Simulation summary

With PBE, we obtain for HfAl2PbO6 (space group No. 44) a longest center-to-vertex distance in the O coordination polyhedron of 2.119 Å.

Calculations on LaAuIn (space group P-62m) with PBE yield a formation energy of -0.77 eV atom⁻¹.

With RPBE, we obtain for CuNb (space group Pm-3m) an average v_F of 3.885 10⁵ m/s.

When In5P2As3 (alloy, F-43m) is measured, the band gap is 0.79 eV (film, 77 K, photoluminescence). Calculations on In5P2As3 (space group No. 160) (-1.5% (11-20) biaxial strain) with PBE+D3(BJ) (remark: doubtful: the gap is so narrow that the bands may be crossed or inverted) yield a theoretical bandgap of 0.04 eV.

With rigid-ion Morse (force field), we obtain for Zn4MgO5 (space group No. 160) (+3% (0001) biaxial strain) an energy relative to the unstrained structure of 15.63 meV per atom and an average of the two in-plane principal stresses (tension taken as positive) of 6.920 GPa.

With PET-MAD-S 1.6+D3(BJ) (machine-learned potential), we obtain for ScCsRb2F6 (space group No. 87) a cell volume per atom of 20.0 A^3/atom.

With PET-MAD-S 1.6 (machine-learned potential), we obtain for SnCuAg2 (space group No. 187) an elastic stiffness c44 of 18.80 GPa, a Poisson's ratio (Hill) of 0.398, an aggregate compressional wave velocity V_P of 3.408 km/s, a transverse sound velocity v_t of the polycrystalline aggregate of 1.405 km/s and an elastic-constant Debye temperature T_D of 180.5 K.

With PBE, we obtain for Zn2NiPd (space group No. 123) a density of states N(E) averaged over approximately E_F ± 0.2 eV of 0.423 states/eV per atom and an average v_F of 5.739 10⁵ m/s.